DFT results

[EAM (force field)] tetragonal Fe₄CoPd₂Ni (space group I4/mmm), biaxially strained by +2.4% in the (001) plane: average volume per atom = 13 Å3/atom
[r2SCAN+D3(BJ)] triclinic C₂₆H₁₇I₂NO₄ (space group P1̄) (remark: doubtful: the cell isn't fully relaxed): average volume per atom = 11 Å3/atom
[Stillinger-Weber (force field)] trigonal Hg₄Zn₂S₃Te₃ (space group P3m1), under an applied pressure of 4.5 GPa: average volume per atom = 26 Å3/atom
[r²SCAN] In3PAs2 (space group Imm2), +0.8% biaxial strain in the (001) plane: average volume per atom = 28 Å3/atom
[PBEsol] rhombohedral ordered Al₀.₅Ga₁.₅NAs (space group R3m): average volume per atom = 17 Å3/atom
[PBEsol] orthorhombic TaMo₆Cr (space group Cmmm): average volume per atom = 15 Å3/atom
[TM] tetragonal VMn₂Si (space group P4/mmm): average volume per atom = 11 Å3/atom
[PBEsol] Sr2FeTaO6 (space group Fm-3m): average volume per atom = 12 Å3/atom; vs expt.: Sr2FeTaO6 (P21/c): volume 12.57 Å³/atom (diffraction)
[PET-MAD-S 1.6 (machine-learned potential)] orthorhombic RaSr₂PdO₅ (space group Immm), uniaxially strained by -1.6% along [010]: average volume per atom = 15 Å3/atom
[PBEsol] rhombohedral Sr₂AsF (space group R3̄m): average volume per atom = 25 Å3/atom
[PBEsol] tetragonal FePt₂Ga (space group P4/mmm): average volume per atom = 14 Å3/atom
[CHGNet 0.3.0 (machine-learned potential)] tetragonal GdSn₃ (space group P4/mmm), uniaxially strained by -1.5% along [110]: average volume per atom = 26 Å3/atom; vs expt.: unstrained GdSn3 (Pm-3m): volume 25.46 Å³/atom (diffraction)